Computed values

With DFT (r2SCAN), we obtain for trigonal Ti2Mn4Al3 (space group P-3m1) (NM calculation) a volumetric mass density of 5.70 g/cm³, a cohesive energy of 3.79 eV per atom and a Fermi-level density of states of 1.534 per eV per atom.
With DFT (PBEsol), we obtain for cubic Ti6InBi (space group Pm-3) a volumetric mass density of 7.17 g/cm³ and a Fermi-level density of states of 1.72 per eV per atom.
With DFT (r2SCAN), we obtain for CrVS3 (space group P21/m) a calculated minimum vertical gap between the valence and conduction bands of 0.45 eV.
Calculations on the (310) monoclinic Mn3Pd7 surface (space group C2/m) with DFT (r2SCAN) yield a workfunction of 4.45 eV.
Calculations on monoclinic ZrSe3 (space group P2_1/m) with hybrid DFT (HSE06) yield an abs(ΔEg) (HSE06, in-plane strain ε = +1%) of 206.7 meV.
With DFT (r2SCAN), we obtain for the (211) tetragonal Zr2Si surface (space group I4/mcm) a surface energy γ of 2.07 J m-2.
Calculations on tetragonal KBaBiO4 (space group I4mm) with DFT (r2SCAN) yield a magnetic moment of 0.00 Bohr magnetons per atom.
With DFT (r2SCAN), we obtain for AcFe2H6 (space group P6/mmm) a magnetic moment of 0.00 Bohr magnetons per atom.
Calculations on scheelite SrWO4 with DFT (r2SCAN) yield a volume of 14.7 Å^3/atom.
Calculations on monoclinic CsCrV2O7 (space group P2/c) with DFT (r2SCAN) yield a bulk modulus of 69 GPa.
With r²SCAN+rVV10, we obtain for the (102) α-AgSbS2 surface (space group C2/c) a surface energy γ of 0.43 J m-2.
With DFT (r2SCAN), we obtain for the (001) monoclinic La3Ge2Si2 surface (space group C2/m) a workfunction of 2.31 eV.
Calculations on WZ InP with the relaxation of a second structure type (r²SCAN) yield a DFT bandgap shift ΔEg on going to the rocksalt phase of -1.10 eV and a change in volume ΔV/V0 upon conversion to the B1 (rock salt) phase of -19.5 %.
Calculations on sulvanite Cu3NbTe4 with r²SCAN+rVV10 yield an energy liberated on incorporation of O2 of 6.44 eV per molecule and a relative mass taken up as O2 in the first step of 5.0 %.
With DFT (r2SCAN), we obtain for orthorhombic Na2O2 (space group Immm) a shear elastic modulus of 28 GPa and a modulus of elasticity of 71 GPa.
With r²SCAN+rVV10, we obtain for HgBeTe2 (space group I-42d) a volume of 27.7 Å^3/atom.
Calculations on tetragonal FeCrTeO6 (space group P4_2nm) with r²SCAN+U yield a bulk modulus of 212 GPa.
With AFQMC on cohesion (against r²SCAN), we obtain for cubic Mg3NF3 (space group Pm-3m) an AFQMC correction to the cohesive energy of -0.04 eV per atom.
Calculations on the (131) surface of ZrNiSi2 (space group Cmcm) (no spin) with DFT (r2SCAN) yield a surface energy γ of 1.47 J m-2.
With r²SCAN+U, we obtain for orthorhombic Li3CrO4 (space group Pmn2_1) a volume of 10.4 Å^3/atom.
Calculations on orthorhombic Ca3Pd4Si4 (space group Immm) with DFT (r2SCAN) yield a shear elastic modulus of 39 GPa and a modulus of elasticity of 103 GPa.
With derived from the RPA on formation and cohesion (on r²SCAN's orbitals), we obtain for orthorhombic HfP2 (space group Pnma) a compound formation energy per phosphorus atom in the random phase approximation of -1.46 eV.
Calculations on the (011) orthorhombic NiAuSn surface (space group Pnma) (NM calculation) with DFT (r2SCAN) yield a workfunction of 4.65 eV.
Calculations on the (0001) trigonal MnPt2Se6 surface (space group P-31m) with DFT (r2SCAN) yield an E_vac − E_VBM of 5.63 eV.
With DFT (r2SCAN), we obtain for the (111) monoclinic Fe3Ir4 surface (space group C2/m) a workfunction of 4.70 eV.
With hybrid DFT (HSE06), we obtain for tetragonal Rb2AsCl5 (space group I4mm) a calculated minimum vertical gap between the valence and conduction bands of 4.35 eV.
With DFT (r2SCAN), we obtain for orthorhombic YCu (space group Cmcm) a shear elastic modulus of 16.4 GPa and a modulus of elasticity of 46 GPa.
Calculations on the (111) surface of C18S2F10 (space group P-1) with r²SCAN+D4 yield a surface energy γ of 0.11 J m-2.
Calculations on monoclinic Sb4Se3SI4 (space group Pm) with hybrid DFT (HSE06) yield a calculated band gap of 1.99 eV.
Calculations on tetragonal YSc2Al (space group P4/mmm) with DFT (r2SCAN) yield a volume of 23.7 Å^3/atom.
Calculations on zinc-blende MgTe with hybrid DFT (HSE06) yield a calculated band gap of 3.27 eV. Experimentally, it has a band gap of 3.5 eV (quoted in the Experimental column of Table 1).
Calculations on Ti2TcHg (space group P4/mmm) with DFT (r2SCAN) yield a volume of 16.6 Å^3/atom.